compound & symmetry & theory & volume [Å³/atom] & expt. \\
\hline
Am₃CmV₄O₁₆ & C222 & DFT-r2SCAN & 14 & - \\
HfFeGe & I4/mmm & DFT-r2SCAN & 16 & - \\
Rb₂CuBr₄ & P4/mmm & r²SCAN+U+rVV10 & 36 & - \\
C14H16F2N2O3 & P-1 & r²SCAN+rVV10 & 9 & - \\
Ba₃Cu₃Si₂ & R3̄m & DFT-r2SCAN & 25 & - \\
RbNa₂B₆O₁₀Cl & P2₁2₁2₁ & DFT-r2SCAN & 13 & volume 12.81 Å³/atom (296 K, diffraction) \\
K₂Pu₃O₆ & C2/m & DFT-r2SCAN & 19 & - \\
Nb₂RhSe₆ & C2/m & r²SCAN+rVV10 & 22 & - \\
TiRhPdAu & Pmmm & DFT-r2SCAN & 15 & - \\
Ag₃Au₃Zn₂ & Cmcm & DFT-r2SCAN & 17 & - \\
Lu₃GaSe₂ & Immm & DFT-r2SCAN & 23 & - \\
YCuP₂ & Fmm2 & DFT-r2SCAN & 17 & YCuP2 (Cmme): volume 17.13 Å³/atom (diffraction) \\
Ba₃Fe₂IrO₉ & P6₃mc & r²SCAN+U & 14 & - \\
C₁₈H₁₂F₄N₂S₂ & P2₁/c & r²SCAN+rVV10 & 11 & - \\
Cs2B4O5(OH)4·H2O & P-1 & DFT-r2SCAN & 12 & - \\
Rb2CdUTe4 & P2/m & r²SCAN+rVV10 & 37 & - \\
VFe₅ & P4/mmm & DFT-r2SCAN & 12 & - \\
NiPd₈Ag₂ & C2/m & DFT-r2SCAN & 15 & - \\
La₂Ir₄GaGe₃ & P4̄m2 & DFT-r2SCAN & 19 & - \\
RaCe₂EuO₆ & Pmc2₁ & DFT-r2SCAN & 17 & - \\
Sr₄PdBi₈ & Pmm2 & r²SCAN+rVV10 & 32 & - \\
V₅MoCr₆ & Cmmm & DFT-r2SCAN & 13 & - \\
NaCu₂NpCl₈ & P1̄ & r²SCAN+rVV10 & 25 & - \\
LuNiSn₄ & Cmmm & DFT-r2SCAN & 23 & - \\